DFT results

Crystal; Symmetry; lab value; Method; Remark; ΔEf [eV per atom]
LaSi4Ge; Cm; -; PET-OMAD-S (machine-learned potential); -; -0.25
CaSiTeO6; P-6c2; -; mBEEF; -; -2.40
ZnAuMg; Imma; -; SCAN+rVV10; doubtful: it includes the strain energy of another functional's geometry; -0.47
NaRhTe2; R-3m; -; RPA@r2SCAN; -; -0.66
InYF6; Fm-3m; -; PBEsol; -; -3.32
Ge2BiInSe5; Cm; -; PET-OMat-S (machine-learned potential); -; -0.30
silicon ditelluride; I-42d; -; RPA@r2SCAN; -; -0.09
AlGa2In3P6; C222; -; PBEsol+D3; doubtful: it includes the strain energy of another functional's geometry; -0.32
SnHg2CdTe4; I-4; -; HSE06; -; -0.25
NiHf; P21/m; NiHf (Cmcm): formation enthalpy -96.7 kJ/mol (by direct synthesis calorimetry); vdW-DF-cx; -; -0.53
Ca2RhNiZn; Imm2; -; LDA; doubtful: it includes the strain energy of another functional's geometry; -0.37
AlCuTa; P-62m; -; r2SCAN+rVV10; -; -0.12
PdLuAs; Pnma; -; TPSS; doubtful: it includes the strain energy of another functional's geometry; -1.24
PdNi3W; Cm; -; SevenNet-0 (machine-learned potential); doubtful: it relaxed to a cell whose proportions differ from the given one's by over 8%; -0.14
ordered Ga0.5Al0.5P0.75As0.25; Pmm2; -; LDA+SOC; doubtful: it includes the strain energy of another functional's geometry; -0.47
W2ReV3P6; P-31m; -; PBEsol; -; -0.70